Within DFT (r2SCAN), Ru9Rh (P-6m2) (-2% biaxial strain in the (0001) plane) is found to have a lattice parameter a of 2.653 Å, a cell length c of 21.63 Å, a ρ_calc of 12.76 g/cm^3, an average nearest-neighbor distance ⟨dNN⟩ of 2.635 Å, a minimum first-shell distance around Ru of 2.619 Å and a maximum first-shell Ru–neighbour separation r_max of 2.688 Å.
Within DFT-PBEsol, α-PbO2-type TiO2 (-1% [001] uniaxial strain) is found to have a lattice parameter a of 4.557 Å, a unit cell dimension b of 5.509 Å, a cell length c of 4.830 Å, a ρ_calc of 4.375 g/cm^3, an average nearest-neighbor distance ⟨dNN⟩ of 1.864 Å and a minimum first-shell distance around Ti of 1.864 Å. In the lab, TiO2 (Pbcn) shows a = 4.531, b = 5.501, c = 4.906 Å (powder, on the paper's own axes). In the lab, unstrained TiO2 (srilankite, Pbcn) shows a density of 4.39 g/cm³.
AuInSn2 (P-3m1, No. 164) was studied in DFT-PBEsol, where its lattice parameter a equals 4.466 Å, its cell length c equals 5.915 Å, its ρ_calc equals 8.926 g/cm^3 and its average nearest-neighbor distance ⟨dNN⟩ equals 2.862 Å.
NiCo5Pd2 (P3m1, No. 156) ((0001) in-plane biaxial strain of +1.5%) was studied in DFT (LDA), where its lattice parameter a equals 2.572 Å, its cell length c equals 16.00 Å, its ρ_calc equals 10.26 g/cm^3, its average nearest-neighbor distance ⟨dNN⟩ equals 2.434 Å, its minimum first-shell distance around Co equals 2.379 Å and its maximum first-shell Co–neighbour separation r_max equals 2.572 Å.
Within DFT-PBEsol, Ba2MnCdO4 (P4/mmm, No. 123) ((001) in-plane biaxial strain of +1.2%) is found to have a lattice parameter a of 3.899 Å, a cell length c of 9.068 Å, a ρ_calc of 6.096 g/cm^3, an average nearest-neighbor distance ⟨dNN⟩ of 2.215 Å, a minimum first-shell distance around O of 1.921 Å and a maximum first-shell O–neighbour separation r_max of 1.949 Å.
Li2SnV3O8 (Cc, No. 9) was studied in PBE+U, where its lattice parameter a equals 5.968 Å, its unit cell dimension b equals 10.42 Å, its cell length c equals 9.801 Å and its angle between the a and c axes of the conventional cell equals 90.10 deg.
Within DFT-PBEsol, ScInO3 (R-3) (+1% biaxial strain in the (0001) plane) is found to have a lattice parameter a of 5.511 Å, a cell length c of 15.08 Å, a ρ_calc of 5.220 g/cm^3, an average nearest-neighbor distance ⟨dNN⟩ of 2.081 Å, a minimum first-shell distance around In of 2.187 Å and a maximum first-shell In–neighbour separation r_max of 2.199 Å.
Within DFT-PBE, ZrTiCr2Fe2 (Amm2, No. 38) ((010) in-plane biaxial strain of -1%) is found to have a lattice parameter a of 8.061 Å, a unit cell dimension b of 4.946 Å, a cell length c of 8.209 Å, a ρ_calc of 7.200 g/cm^3, an average nearest-neighbor distance ⟨dNN⟩ of 2.502 Å and a minimum first-shell distance around Cr of 2.334 Å.
Within DFT-PBE, Sr2ZrTiO6 (I4/m) (+1.5% biaxial strain in the (001) plane) is found to have a lattice parameter a of 5.773 Å, a cell length c of 8.089 Å, a ρ_calc of 5.056 g/cm^3, an average nearest-neighbor distance ⟨dNN⟩ of 2.133 Å, a minimum first-shell distance around Zr of 2.083 Å and a maximum first-shell Zr–neighbour separation r_max of 2.119 Å.
Within DFT-PBE, Ga3AlO6 (R3, No. 146) ((0001) in-plane biaxial strain of -3%) is found to have a lattice parameter a of 4.851 Å, a cell length c of 13.78 Å, a ρ_calc of 5.892 g/cm^3, an average nearest-neighbor distance ⟨dNN⟩ of 1.896 Å, a minimum first-shell distance around Ga of 1.915 Å and a maximum first-shell Ga–neighbour separation r_max of 2.102 Å.
BaPdNiAs2 (I-4m2, No. 119) ((110) in-plane biaxial strain of -0.5%) was studied in DFT-PBEsol, where its lattice parameter a equals 4.271 Å, its cell length c equals 11.18 Å, its ρ_calc equals 7.368 g/cm^3, its average nearest-neighbor distance ⟨dNN⟩ equals 2.634 Å, its minimum first-shell distance around As equals 2.440 Å and its maximum first-shell As–neighbour separation r_max equals 2.440 Å.
Within DFT-PBEsol, Fe3NiO4 (Pmmm) (-1% biaxial strain in the (001) plane) is found to have a lattice parameter a of 2.975 Å, a unit cell dimension b of 4.187 Å, a cell length c of 6.045 Å, a ρ_calc of 6.400 g/cm^3, an average nearest-neighbor distance ⟨dNN⟩ of 2.094 Å and a minimum first-shell distance around O of 2.094 Å.